* orthorhombic CuGeO₃: rev-vdW-DF2 largest site-resolved magnetic moment 0.55 μ_B, J_s 0.00 T, min(E_non-FM) − E_FM -65 meV per magnetic atom
* hexagonal C₂Co₂Sc [P6₃/mmc, #194]: r2SCAN meta-GGA atomic volume 10 A^3/atom
* tetragonal CrF₆KNb [I4̄m2, #119]: r2SCAN+U (remark: the magnetic order is undecided) magnetization M 0.2 μ_B/atom
* rock-salt BrNa: DFT (PBE) incompressibility 19 GPa; vs observed: bulk modulus = 20.7 GPa (rock salt, 300 K, adiabatic, from single-crystal constants, ultrasonic pulse)
* TaWB [Cmcm]: DFT (PBE) magnetization M 0.0 μ_B/atom
* tetragonal BiCu₂F₈Rb [I422, #97]: r2SCAN meta-GGA largest site-resolved magnetic moment 0.75 μ_B, J_s 0.00 T, min(E_non-FM) − E_FM -3 meV per magnetic atom
* cubic F₆K₂NiPd [Fm3̄m, #225]: DFT (PBE) ρ 4.04 g/cc, formation energy ΔE_cp relative to the most competing phases 31 meV/atom, cohesive energy per atom 3.74 eV per atom
* tetragonal CaPtSi₃ [I4mm, #107]: DFT (PBE) calculated bandgap energy 0.0 eV; vs observed: band gap = 0 eV (a metal, no gap)
* monoclinic AlLi₅S₄ [P2₁/m, #11]: DFT (PBE) formation energy per atom -1.3 eV per atom
* Lu2PtHgSn2 [R3m]: HSE06 hybrid DFT formation energy per atom -0.9 eV per atom
* trigonal As₆Na₅Ni₂Sn₅ [P3m1, #156]: DFT (PBEsol) formation energy per atom -0.3 eV per atom
* monoclinic HKO₆Ru₂ [Cc, #9]: r2SCAN meta-GGA atomic volume 13 A^3/atom
* triclinic K₂Mo₄O₁₃: r2SCAN+rVV10 ρ 4.06 g/cc, formation energy ΔE_cp relative to the most competing phases 19 meV/atom, cohesive energy per atom 5.51 eV per atom
* orthorhombic BrF₅ [Cmc2₁, #36]: r2SCAN+rVV10 calculated direct band gap 4.24 eV
* tetragonal CrSb₄V [P4/nbm, #125]: r2SCAN meta-GGA magnetization M 0.5 μ_B/atom
* tetragonal CaNOY [P4/mmm, #123]: HSE06 hybrid DFT calculated direct band gap 1.75 eV